r²SCAN+rVV10 gives Zn4S3Se [Amm2] a volume per atom of 19.1 Å3/atom.

MACE-MPA-0 (machine-learned potential) predicts that Sc2FeCo3 [R-3m] (+1.6% isotropic strain within the (0001) plane) has a volume per atom of 14.1 Å3/atom.

MACE-MPA-0 (machine-learned potential) gives GaAs [P63/mmc] a volume per atom of 19.5 Å3/atom. When GaAs (F-43m) is measured, the volume is 22.59 Å³/atom (diffraction).

SevenNet-l3i5 (machine-learned potential) predicts that LaPtSbO6 [P312] (-0.8% isotropic strain within the (10-10) plane) has a volume per atom of 14.2 Å3/atom.